When rock-salt zinc(II) oxide (+1.5% uniaxial strain along [001]) is calculated with DFT-PBEsol, the volume is 10 Å³/atom. Measurements on unstrained ZnO (P63mc) find a volume of 11.90 Å³/atom (298 K, diffraction). When PbSn4GeSi2 (I-4) is calculated with DFT-PBEsol, the volume is 30 Å³/atom. When Na2GeN2 (I4/mmm) is calculated with DFT-PBEsol, the volume is 16 Å³/atom. We ran MACE-MPA-0 (machine-learned potential) on Be4Zn3CdSe8 (P1) and found that its volume is 21 Å³/atom. We ran DFT-r2SCAN on the Sc-Ag-Cu compound Sc2AgCu (Cmcm) and found that its volume is 18 Å³/atom. We ran rSCAN on B4N2PAs (P3m1) (at 3 GPa) and found that its volume is 9 Å³/atom. We ran r2SCAN+D3(BJ) on Zr2TiS2Se4 (C2/m) (+0.75% biaxial strain in the (010) plane) and found that its volume is 24 Å³/atom. When zinc-blende gallium antimonide (F-43m) (at 2 GPa) is calculated with DFT-PBEsol, the volume is 28 Å³/atom. We ran r2SCAN+rVV10 on Ti4MoPt (P4/mmm) and found that its volume is 16 Å³/atom. We ran AM05 on the Nb-Ag compound Nb2Ag (I4/mmm) and found that its volume is 17 Å³/atom. We ran DFT-HSE06 on rhombohedral BTO (R3m) and found that its volume is 13 Å³/atom. Measurements on it find a volume of 12.84 Å³/atom (diffraction). When the strontium hafnium oxide Sr2Hf3O8 (C2/m) is calculated with DFT-PBEsol, the volume is 15 Å³/atom. When ordered In0.4Ga0.2Al0.4P (R3m) is calculated with PET-MAD-S 1.6 (machine-learned potential), the volume is 22 Å³/atom. We ran SOGGA on the silver rhodium sulfide AgRhS2 (P3m1) and found that its volume is 17 Å³/atom. When Mg3NSb (Pm-3m) (-0.8% biaxial strain in the (001) plane) is calculated with DFT-PBEsol, the volume is 16 Å³/atom. When Co4Lu2GdLaSi4 (Imm2) is calculated with DFT-PBEsol, the volume is 17 Å³/atom. We ran DFT-r2SCAN on PdIn (Pnma) and found that its volume is 18 Å³/atom. We ran PET-MAD-S 1.6 (machine-learned potential) on the Ti-Ag-Ga compound TiAgGa (P4/nmm) and found that its volume is 16 Å³/atom. We ran r2SCAN+D4 on HgCaAsCl (R-3m) and found that its volume is 25 Å³/atom. When PbLaSbO6 (P312) is calculated with PET-MAD-S 1.6 (machine-learned potential), the volume is 15 Å³/atom. We ran PET-OMAD-S (machine-learned potential) on the sodium indium chloride Na3InCl6 (R-3) and found that its volume is 25 Å³/atom. We ran DFT-PBEsol on Te3SeO8 (C2) and found that its volume is 14 Å³/atom. In the lab, Te3SeO8 (P-1) shows a volume of 14.64 Å³/atom (diffraction). We ran PET-OMat-S (machine-learned potential) on ZnPb2SSe2 (P-3m1) and found that its volume is 25 Å³/atom. We ran r2SCAN+rVV10+SOC on BaPbS2 (R-3m) and found that its volume is 29 Å³/atom. When Rh (P63/mmc) (+1% biaxial strain in the (0001) plane) is calculated with DFT (LDA), the volume is 13 Å³/atom. Experimentally, unstrained Rh (Fm-3m) has a volume of 13.75 Å³/atom (diffraction). We ran rVV10 on Mg3BN3 (P63/mmc) (-1.5% biaxial strain in the (0001) plane) and found that its volume is 12 Å³/atom. Experimentally, unstrained Mg3BN3 (P63/mmc) has a volume of 12.46 Å³/atom (diffraction). We ran DFT-r2SCAN on the Ba-Zn-Ni compound BaZn2Ni (R-3m) and found that its volume is 22 Å³/atom. We ran rVV10 on Al2Se2S (Cm) and found that its volume is 23 Å³/atom. We ran SevenNet-l3i5 (machine-learned potential) on the calcium hafnium lead oxide Ca3Hf2PbO9 (P-3m1) and found that its volume is 14 Å³/atom. When ordered Rb0.5K0.5Cl (Fm-3m) is calculated with DFT-HSE06, the volume is 30 Å³/atom. We ran DFT-r2SCAN on the silver manganese oxide AgMnO2 (C2/m) (-1% biaxial strain in the (100) plane) (remark: not the ground state) and found that its volume is 12 Å³/atom. We ran PET-OMat-S (machine-learned potential) on the sodium indium selenide NaInSe2 (P-3m1) and found that its volume is 25 Å³/atom. Experimentally, NaInSe2 (R-3m) has a volume of 23.79 Å³/atom (diffraction).